At the r²SCAN level, a (110)-oriented surface of CoMnV2 (space group P4/mmm) (8.1 Å film) (remark: doubtful: it includes the strain energy of another functional's geometry) shows an E_surf of 2.92 J m⁻².

At the rVV10 level, Ge2InSbTe5 (space group P3m1) shows an a-axis length of 4.315 angstrom and a unit cell dimension c of 17.59 angstrom.

According to SevenNet-0 (machine-learned potential), a (11-20)-oriented surface of ZnMgO2 (space group P3m1) (8.2 Å film) has an E_surf of 1.13 J m⁻².

According to r2SCAN+rVV10, a (11-20)-oriented surface of Al4P2AsSb (space group R3m) (10.0 Å film) has an E_surf of 0.87 J m⁻².

According to PW91, the (001) surface of WMo2Si6 (space group C222) (19.7 Å film) (remark: doubtful: it includes the strain energy of another functional's geometry) has an E_surf of 1.89 J m⁻².

At the GFN1-xTB (tight binding) level, SnPbSi3Ge5 (space group P1) shows an incompressibility of 70 GPa.

At the GGA-PBE level, a (110)-oriented slab of ZnTi (about 9 Å thick, with Pd for the outermost Zn) shows a mean density of states in a window of roughly ±0.2 eV centred on EF of 0.904 states/eV per atom.

At the r²SCAN level, rutile rhodium dioxide shows a mean density of states in a window of roughly ±0.2 eV centred on EF of 0.599 states/eV per atom.

According to GGA-PBEsol, LaYTa2O8 (space group P1) has a conduction-band effective mass of 1.22 m₀.

According to GGA-PBEsol, a (100)-oriented surface of Al2In3As5 (space group Imm2) (4.2 Å film) has an E_vac − E_CBM of 3.75 eV.

According to SevenNet-l3i5 (machine-learned potential), the (11-20) surface of Zn2STe (space group R3m) (6.1 Å film) has an E_surf of 0.23 J m⁻².

At the SevenNet-l3i5 (machine-learned potential) level, InSc4N5 (space group Immm) shows an incompressibility of 192 GPa.

At the GGA-PBE level, neutral Sb on the Cd site (Sb_Cd) in a sheet of Cd2SbPS6 (30-atom cell) shows a computed maximum gap around the Fermi energy of 0.955 eV and a computed gap between the highest occupied and lowest unoccupied levels of 0.000 eV.

According to GGA-PBEsol, a (10-10)-oriented surface of ZrN (zirconium mononitride) (space group P63/mmc) (5.5 Å film) has an E_surf of 1.67 J m⁻².

According to GGA-PBEsol, CsCl-type RhMg has a mean Fermi velocity ⟨vF⟩ of 5.808 10⁵ m/s.

According to GGA-PBE, a (010)-oriented surface of MoPt2-type Pt2V (9.6 Å film) has a nearest-neighbor distance averaged over all atoms of 2.655 angstrom, a slab thickness d between the centres of the outermost atoms of 7.667 angstrom and a shortest interatomic distance of 2.605 angstrom.

At the HSE06@PBE level, a (110)-oriented slab of CdS (cadmium sulphide) (about 15 Å thick) shows an ionisation energy of 6.64 eV.

According to PET-OMat-S (machine-learned potential), CoAs2 (space group P21/c) has an average volume per atom of 15.7 A^3/atom. Measurements on it find a volume of 15.42 Å³/atom (diffraction).

According to EAM (force field), a (010)-oriented surface of MoW2Ta2 (space group Cm) (9.0 Å film) has an E_surf of 2.28 J m⁻².

According to GGA-PBEsol, a (101)-oriented surface of PtCoSi4 (space group P4/mmm) (9.6 Å film) has a mean density of states in a window of roughly ±0.2 eV centred on EF of 0.207 states/eV per atom.

At the GGA-PBEsol level, a (100)-oriented surface of Zr4CAs4 (space group I4/mmm) (7.0 Å film) shows an E_surf of 0.78 J m⁻².

At the GGA-PBEsol level, a neutral Si vacancy (9-fold site) in Sr5Si3 (space group I4/mcm) (32-atom cell) shows an average outward movement of the atoms coordinating the defect site of -0.166 angstrom and a maximum host-atom displacement of 0.198 angstrom.

At the GGA-PBEsol level, a neutral interstitial H atom (H_i) in AlGaN2 (space group P3m1) (36-atom cell, from the pure elements) shows a defect formation energy of 3.07 eV.

According to PET-OMAD-S (machine-learned potential), a (111)-oriented surface of PtRu3 (space group Pm-3m) (6.6 Å film) has an E_surf of 2.34 J m⁻².